Calculated properties

HSE06 predicts that C40 vanadium disilicide (P6_222, No. 180) has a near-Fermi-level density of states (DOS, window half-width ≈ 0.2 eV) of 0.316 states/eV per atom.
BEEF-vdW gives orthorhombic SnCu3O4 (Pmm2, No. 25) a calculated bandgap energy of 0.00 eV.
AM05 predicts that monoclinic MnFe2PtPd2 (P2/m, No. 10) (remark: not the ground state) has a net magnetic moment μ of 1.76 μB per atom.
PBEsol gives VIr2Zn (P4/mmm) a V/N of 13.5 A^3/atom.
PBEsol gives tetragonal CaMgGe2P4 (I-4, No. 82) (remark: doubtful: it relaxed to a cell whose proportions differ from the given one's by over 8%) an E_form of -0.36 eV/atom.
PET-MAD-S 1.6 (machine-learned potential) gives trigonal NiTl2F6 (P-3m1, No. 164) (remark: without LO-TO splitting) an ω_max(Γ) of 605 cm⁻¹.
r²SCAN+rVV10 gives Ti3Pt12Cu (P4/mmm) (on the lattice of Mn3Pt12Cu) a near-Fermi-level density of states (DOS, window half-width ≈ 0.4 eV) of 0.548 states/eV per atom.
MEAM (force field) predicts that cubic VPt3 (Pm-3m, No. 221) ((001) biaxial strain, ε = +3%) has a V/N of 14.9 A^3/atom. In experiments on unstrained VPt3 (Pm-3m), the volume is 14.59 Å³/atom (diffraction).
PET-OMAD-S (machine-learned potential) predicts that monoclinic La5Ge4 (C2/m, No. 12) has a V/N of 26.8 A^3/atom. Measurements on La5Ge4 (Pnma) find a volume of 28.46 Å³/atom (diffraction).
HSE06 predicts that orthorhombic Ru2Ni3Al3Si2 (Amm2, No. 38) ((001) biaxial strain, ε = +3%) has a calculated bandgap energy of 0.00 eV.
r²SCAN+rVV10 predicts that Sn2As2Te5 (P3m1) (P3m1 order with 36% unlike pairs) has a near-Fermi-level density of states (DOS, window half-width ≈ 0.4 eV) of 0.178 states/eV per atom and an E_rel (reference: P-3m1 ordering, 29% unlike pairs) of -5.329 meV/atom.
PBEsol+DMFT gives monoclinic MnNi2Co3 (C2/m, No. 12) a largest long-lived d-shell local moment in the paramagnetic state of 2.325 μB and a largest equal-time local magnetic moment of any d shell of 2.921 μB.
r²SCAN gives rhombohedral Pd6BiAs (R-3m, No. 166) (uniaxial strain ∥ [0001]: -0.75%) a V/N of 16.4 A^3/atom.
AM05 gives monoclinic LaAlHfO5 (C2/c, No. 15) an electron effective mass m* of 0.63 m_e.
rev-vdW-DF2 predicts that monoclinic WPtTe4 (P2/m, No. 10) has an avg. NN distance at the W site (6 neighbors) of 2.735 Å.
MACE-MPA-0 (machine-learned potential) predicts that orthorhombic Sc2SnSb (Cmcm, No. 63) has a V/N of 24.7 A^3/atom.